Calculated properties

Measurements on O8Te3Zn2 (C2/c) find a = 12.681, b = 5.2, c = 11.786 Å (single crystal, single-crystal X-ray diffraction, on the paper's own axes). O8Te3Zn2 (No. 15) was studied in RPBE (remark: it relaxed far from the starting structure), where its lattice constant a equals 14.840 Å, its lattice constant b equals 5.188 Å, its lattice constant c equals 13.360 Å and its cell angle β equals 100.73 degrees.

Within PBEsol, InNaSe2 (No. 166) is found to have an energy of formation of -0.80 eV/atom.